Simulation summary

tetragonal CuAg2Ge2Si3P6 (space group I-42m) by HSE06 -> calculated band gap 0.83 eV
hexagonal MoO2 (molybdenum dioxide) (space group P63/mmc), temperature: 300 by r²SCAN+rVV10 -> lattice thermal conductivity in its best direction at 300 K by the Boltzmann equation in r2SCAN 215.23 W/(m K), mean lattice thermal conductivity with one isotope of each element at 300 K by the Boltzmann equation in r2SCAN 171.94 W/(m K), share of the heat-carrying phonons' scattering that is by four-phonon collisions at 300 K by the Boltzmann equation in r2SCAN 1.8 %, free path beyond which half of the heat is carried at 300 K by the Boltzmann equation in r2SCAN 176.9 nm, lattice thermal conductivity along a at 300 K by the Boltzmann equation in r2SCAN 215.23 W/(m K), lattice thermal conductivity along b at 300 K by the Boltzmann equation in r2SCAN 215.23 W/(m K)
trigonal Pd2HfS6 (space group P-3m1) by HSE06 -> calculated least direct gap 1.48 eV
orthorhombic Cu3AsS4 (space group Pmn21) by HSE06 -> calculated band gap 0.94 eV [experiment: band gap 1.24 eV]
orthorhombic RaRuO4 (space group Pnma) by HSE06 -> calculated band gap 2.43 eV
monoclinic ordered CuBSe0.5S1.5 (space group C2), (210) slab by r2SCAN -> surface energy 0.44 J/m²
monoclinic Ra2TiO4 (space group P21/c), (11-1) slab by r2SCAN -> surface energy 0.68 J/m²
orthorhombic Ca2SiSe4 (space group Pnma) by HSEsol -> volume 27.7 Å³ per atom